Calculated properties

Compound; Symmetry; Case; Functional; Remark; Result; experiment
NbW2MoSe8; Imm2; -; PBE+D3(BJ); -; formation enthalpy -0.65 eV per atom; -
rock-salt terbium monoselenide; Fm-3m, No. 225; -; MACE-MPA-0 (machine-learned potential); -; formation enthalpy -1.78 eV per atom; -
trigonal ordered Ga0.5Al0.5N(11-20) surface; P3m1, No. 156; 9.4 Å thick film; HSE06@PBE; -; calculated band-gap energy 3.62 eV; -
monoclinic ordered BiSbSe0.5Te2.5; Pm, No. 6; 2D sheet, layer number N = 1; r²SCAN+D3(BJ); doubtful; ionisation energy 5.26 eV; -
RuNiGe2; Pmn21; -; PET-OMat-S (machine-learned potential); -; "isotropic shear modulus μ (Hill approximation) 68.72 GPa; aggregate Young's modulus Y (VRH) 179.8 GPa; Voigt-Reuss-Hill Poisson ratio ν_VRH 0.308; polycrystalline longitudinal sound velocity 5.320 km/s; vt (polycrystal) 2.801 km/s; θD^el 382.8 K"; -
rhombohedral Mg2 O7 Zn5; R3m, No. 160; La(Mg) defect (site 2 of 2), sublattice concentration 1/6; PBEsol; -; "unit-cell parameter a 3.277 angstrom; cell parameter along the c axis 55.22 angstrom; mean distance between the dopant and its 4 nearest neighbours 2.254 angstrom; volume change per atom 3.611 %"; -
CaCl2-type CaBr2; Pnnm; -; GW (G₀W₀@PBE); -; calculated band-gap energy 6.84 eV; -
tetragonal Co2 Ru1 Ta1; P4/mmm, No. 123; -; PBEsol; -; density of electronic states g(E) within roughly 0.4 eV on either side of the Fermi level 1.063 states/eV per atom; -
chalcopyrite ZnGeP2; I-42d; (110) surface, 5.8 Å film; PBE; doubtful: it includes the strain energy of another functional's geometry; surface energy σ 0.75 J m-2; -
tetragonal Al3 As2 P1; I-4m2, No. 119; -; LDA; -; average volume per atom 21.7 Å³/atom; -
germanane (germanium monohydride); P-3m1, No. 164; 2D sheet, 2-layer slab; rev-vdW-DF2; -; electron affinity 4.16 eV; -
orthorhombic Si4 Ta1 Ti1(010) surface; Amm2, No. 38; 3.5 Å thick film; PBE; doubtful: it includes the strain energy of another functional's geometry; surface energy σ 2.01 J m-2; -
Al2 Ga1 In3 Se6; -; 2D sheet; PBEsol; -; formation enthalpy -0.55 eV per atom; -
2H-tungsten(IV) selenide; -; Vac(W)× defect, 24-atom supercell at +2.4% (0001) epitaxial strain; PBE+D3(BJ); doubtful: the moment doesn't fit the electron count, so bands are partly filled on this k-mesh; calculated HOMO-LUMO gap 0.000 eV; -
tetragonal Ba1 O6 Pb1 Ti2; I4mm, No. 107; -; HSE06; -; calculated band-gap energy 3.75 eV; -
PtSeTe; P3m1; (11-20) surface, 7.9 Å film; PET-OMat-S (machine-learned potential); -; surface energy σ 0.79 J m-2; -
SnGeO4; I41md; (110) surface, 6.9 Å film; HSE06@PBE; -; calculated min. direct gap 3.422 eV; -
baddeleyite-type titanium(IV) oxide; P2_1/c, No. 14; -; PET-MAD-S 1.6 (machine-learned potential); -; average volume per atom 9.8 Å³/atom; volume 8.68 Å³/atom (diffraction)
In6Te3Se2S; -; sheet; PBE; doubtful: it includes the strain energy of another functional's geometry; formation enthalpy -0.42 eV per atom; -
Al2SbAs; P-4m2; -; r²SCAN+D3(BJ); -; K0 67 GPa; -
HfTiNi2Sn2; Pmn21; As substituting for Sn (next to 4 Hf, 4 Ni and 2 Ti), 1 in 8; PET-MAD-S 1.6 (machine-learned potential); -; energy of substitution -0.38 eV; -
hexagonal O8 Sn3 Zn2; P6_3mc, No. 186; Vac(Zn)× defect (4-fold site), 26-atom supercell, referenced to the pure elements; r2SCAN; -; formation enthalpy 6.10 eV; -
tetragonal ordered Ba0.5Sr0.5HfO3; I-42m, No. 121; -; BLYP; doubtful; mh* (harmonic average over directions) 2.293 m₀; -
trigonal Ge2 In1 Sb1 Te5; P3m1, No. 156; Vac(Sb)× defect, 36-site supercell; r²SCAN+rVV10; doubtful; density of electronic states g(E) within roughly 0.4 eV on either side of the Fermi level 0.277 states/eV per atom; -
monoclinic Hf1 S2 Se2 Sn1; Pm, No. 6; Hf(i)× defect, 24-site supercell; PBE+D3(BJ); -; calculated HOMO-LUMO gap 0.000 eV; -
rhombohedral Al1 O6 Sc3; R3, No. 146; -; SevenNet-0+D3(BJ) (machine-learned potential); -; "elastic constant C44 91.78 GPa; highest Gamma-point phonon wavenumber of the calculated cell 659.8 cm⁻¹; Voigt-Reuss-Hill Poisson ratio ν_VRH 0.303; polycrystalline longitudinal sound velocity 8.759 km/s; vt (polycrystal) 4.658 km/s; θD^el 699.8 K"; -
monoclinic Pb3 S3 Se2 Sn2; C2/m, No. 12; -; PET-OMat-S (machine-learned potential); -; "isotropic shear modulus μ (Hill approximation) 24.25 GPa; aggregate Young's modulus Y (VRH) 62.19 GPa; highest Gamma-point phonon wavenumber of the calculated cell 193.6 cm⁻¹; excess enthalpy over a mechanical mixture of C2/m Pb3Sn2S5 and C2/m Pb3Sn2Se5 6.715 meV atom⁻¹; Voigt-Reuss-Hill Poisson ratio ν_VRH 0.282; polycrystalline longitudinal sound velocity 3.442 km/s"; -
LiPd2Sn; Fm-3m; -; PET-OMAD-S (machine-learned potential); -; average volume per atom 15.2 Å³/atom; volume 15.36 Å³/atom (diffraction)
bct elemental tin(100) surface; I4/mmm, No. 139; 7.9 Å thick film; LDA (VWN); doubtful; density of electronic states g(E) within roughly 0.4 eV on either side of the Fermi level 0.708 states/eV per atom; -
Ni2SiO4; Fd-3m; Sb substituting for Si, 1 in 4; PBEsol+U; doubtful: the moment doesn't fit the electron count, so bands are partly filled on this k-mesh; "total spin magnetic moment of the cell 15.12 μB; largest local spin magnetic moment μ_spin 1.733 μB"; -
Si2CGe; P3m1; (11-20) surface, 8.7 Å film; PBE; -; "mean nearest-neighbour distance 2.068 angstrom; distance between the top and bottom atomic planes of the slab 8.726 angstrom; separation of the closest pair of atoms 1.784 angstrom"; -
orthorhombic Cr2 Mo1 Si6; C222, No. 21; Vac(Cr)× defect, 36-site supercell; PBEsol; -; "average outward breathing displacement of the defect's nearest neighbours -0.036 angstrom; maximum atomic displacement in the host lattice 0.079 angstrom"; -